When a (110) film of InP (about 8 Å thick, with N for the outermost P) is calculated with PBE, the avg. NN distance rNN is 2.289 Å, the vertical distance between the top and bottom atoms is 5.446 Å and the first-neighbor distance from a substitutional site to the film's host atoms is 2.152 Å.

We ran PET-OMat-S (machine-learned potential) on ordered In0.4Al0.6P0.8As0.2(1 0 0) surface (Imm2, no. 44) (4.0 Å thick film) and found that its γ_surf is 0.6 J/m².

When a sheet of Sb2Te3 (R-3m) (3 layers) is calculated with PET-OMat-S+D3(BJ) (machine-learned potential), the cleaving energy is 0.4 J/m².

When ordered Sn0.25Ge0.75(11-20) surface (P3m1, no. 156) (d_slab = 6.2 Å, hydrogen termination) is calculated with PBEsol, the slab thickness between the outermost non-H nuclei is 4.264 Å and the d_min (non-H atoms only) is 2.445 Å.

When N(O) (next to 1 Hf and 2 Sn) in HfSnO4 (Cmmm, no. 65) (1-in-16 replacement) is calculated with AM05 (remark: doubtful: it includes the strain energy of another functional's geometry), the substitution energy is 4.8 eV.

We ran PBE on rucklidgeite (PbBi2Te4) and found that its calculated direct band gap is 0.293 eV.

We ran PBE on a (110)-oriented film of HfC (hafnium(IV) carbide) (thickness ≈ 14 Å, Nb substituted for the outermost Hf) (remark: doubtful) and found that its electronic DOS in a window of about ±0.2 eV centered on the Fermi energy is 0.331 states/eV per atom.

When Se(P) (site 8 of 8) in ordered In0.375Al0.625P (Cm, no. 8) (1-in-16 replacement) is calculated with PET-OMat-S (machine-learned potential), the substitution energy is -0.1 eV.

We ran HSE06@PBE on chalcopyrite zinc germanium diphosphide (I-42d, no. 122) and found that its calculated largest spacing between adjacent energy levels near the Fermi level is 1.873 eV and its calculated energy of the lowest unoccupied state relative to the highest occupied state is 1.873 eV. Experiment gives ZnGeP2 (I-42d) a band gap of 2.0 eV (single crystal, absorption edge and electroreflectance).

When the (110) surface of BeFeNi2 (P4/mmm) (7.2 Å film) is calculated with PBE, the work function Φ is 4.8 eV.

When MgGeAs2 (magnesium germanium diarsenide) (I-42d, no. 122) is calculated with r2SCAN, the elastic constant C44 is 42.09 GPa, the Poisson's ratio (Hill) is 0.290, the longitudinal wave speed cL in a polycrystal is 4.893 km s⁻¹, the S-wave velocity of the polycrystalline material is 2.663 km s⁻¹ and the θD from elastic constants is 303.9 K.

We ran PBEsol on the (10-10) surface of BaZnO2 (P3121) (6.8 Å film) and found that its ionisation energy is 4.2 eV.